{"formula": "Hf4O10C", "sg": "P-1", "xc": "DFT (r2SCAN)", "magnetization M [μB per atom]": 0.00}
{"formula": "Na3LuY2P6S18", "sg": "P-1", "xc": "DFT (r2SCAN)", "r2SCAN high-frequency relative permittivity": 5.06}
{"formula": "lithium chromium titanate", "sg": "P4122", "xc": "r2SCAN+U", "elastic shear modulus [GPa]": 77, "modulus of elasticity [GPa]": 194}
{"formula": "MgCdAs4", "sg": "P21/c", "xc": "DFT (r2SCAN)", "incompressibility [GPa]": 46}
{"formula": "Na26YNb7O32", "sg": "P1", "xc": "hybrid DFT (HSE06)", "theoretical E_gap [eV]": 4.40}
{"formula": "ZnMgTe2", "sg": "I-42d", "xc": "evGW0", "theoretical E_gap [eV]": 3.62}
{"formula": "BiTa2Ti(001)", "sg": "P4/nmm", "xc": "DFT (r2SCAN)", "remark": "on (001), next to Bi and Ti", "Ea(H2(g) dissociative adsorption, r2SCAN) [eV]": 2.35, "r2SCAN transition-state energy for H2 dissociation [eV]": 2.35, "final-state energy for H2 dissociation onto adjacent sites (r2SCAN) [eV]": 1.85}
{"formula": "ZrOSe", "sg": "P4/nmm", "xc": "r2SCAN+rVV10", "theoretical minimum direct band gap [eV]": 0.96}
{"formula": "In2Ca8O11", "sg": "P-1", "xc": "DFT (r2SCAN)", "elastic shear modulus [GPa]": 70, "modulus of elasticity [GPa]": 174}
{"formula": "BiRhS", "sg": "P213", "xc": "hybrid DFT (HSE06)", "theoretical E_gap [eV]": 0.95}
{"formula": "PSeBr", "sg": "P21/c", "xc": "r2SCAN+rVV10", "incompressibility [GPa]": 11}
{"formula": "As7P", "sg": "R3m", "xc": "r2SCAN+D4", "formation energy per atom [eV per atom]": 0.02}
{"formula": "Sb3AsS6", "sg": "Pmc21", "xc": "DFT (r2SCAN)", "r2SCAN high-frequency relative permittivity": 11.48}
{"formula": "MoBi2O5Cl2", "sg": "C2/m", "xc": "r2SCAN+rVV10", "formation energy per atom [eV per atom]": -1.67}
{"formula": "Al2BeMgSi2N6", "sg": "Pc", "xc": "DFT (r2SCAN)", "theoretical density [g/cm3]": 3.21, "decomposition energy ΔEd (compound minus competing phases) [meV atom⁻¹]": 45, "cohesive energy of the solid [eV per atom]": 5.65}
{"formula": "Ta5BiAg5LiCs12Te20Se4", "sg": "F222", "case": "neutral silver vacancy (V(Ag)), Ag-rich", "xc": "r2SCAN+rVV10", "energy of formation [eV]": 1.31}
{"formula": "lanthanum zirconate", "sg": "Fd-3m", "xc": "BEEF-vdW", "theoretical minimum direct band gap [eV]": 4.05}
{"formula": "AcPb2Br2F5", "sg": "C2/m", "xc": "DFT (r2SCAN)", "elastic shear modulus [GPa]": 19, "modulus of elasticity [GPa]": 49}
{"formula": "InMg2NaTe4", "sg": "I-42m", "xc": "r2SCAN+rVV10", "volume per atom [Å3/atom]": 35.4}
{"formula": "chalcopyrite BeSiAs2", "xc": "hybrid DFT (HSE06)", "theoretical E_gap [eV]": 1.64}
{"formula": "lithium metathioborate", "sg": "I-42d", "xc": "DFT (r2SCAN)", "theoretical density [g/cm3]": 2.30, "decomposition energy ΔEd (compound minus competing phases) [meV atom⁻¹]": 3, "cohesive energy of the solid [eV per atom]": 4.34}
{"formula": "Cd2Sr6As2S5", "sg": "R-3m", "case": "neutral sulfur vacancy (V(S))", "xc": "DFT (r2SCAN)", "net magnetic moment of the vacancy supercell relative to the pristine supercell [μ_B]": 0.00}
{"formula": "Sc2FeCo3", "sg": "R-3m", "xc": "DFT (r2SCAN)", "volume per atom [Å3/atom]": 13.9}
{"formula": "HfSr2O4(001)", "sg": "Pbca", "xc": "DFT (r2SCAN)", "surface formation energy [J/m^2]": 0.82}
{"formula": "ReHfCsN4", "sg": "R-3m", "xc": "r2SCAN+rVV10", "volume per atom [Å3/atom]": 22.2}
{"formula": "GaZn2PN4", "sg": "Pm", "xc": "hybrid DFT (HSE06)", "theoretical E_gap [eV]": 3.84}
{"formula": "AlGa2V(110)", "sg": "I-4m2", "xc": "r2SCAN+rVV10", "surface formation energy [J/m^2]": 1.81}
{"formula": "Ta2Se", "sg": "P4/nmm", "xc": "rev-vdW-DF2", "volume per atom [Å3/atom]": 18.9, "experimental value": "volume = 18.67 Å³/atom (diffraction)"}
{"formula": "Ta9N4", "sg": "R-3m", "xc": "DFT (r2SCAN)", "elastic shear modulus [GPa]": 121, "modulus of elasticity [GPa]": 319}
{"formula": "Lu5CdSc5SiO18", "sg": "Pc", "xc": "r2SCAN0", "volume per atom [Å3/atom]": 12.4}
{"formula": "TaTi7Ba4As8O4", "sg": "Pmmm", "xc": "DFT (r2SCAN)", "remark": "the magnetic order is undecided", "largest site-resolved magnetic moment [μ_B]": 0.59, "saturation magnetization [T]": 0.01, "magnitude of the spin polarisation P at the Fermi energy [%]": 19}
{"formula": "BeMgTe2(110)", "sg": "Pna21", "xc": "DFT (r2SCAN)", "surface formation energy [J/m^2]": 0.32}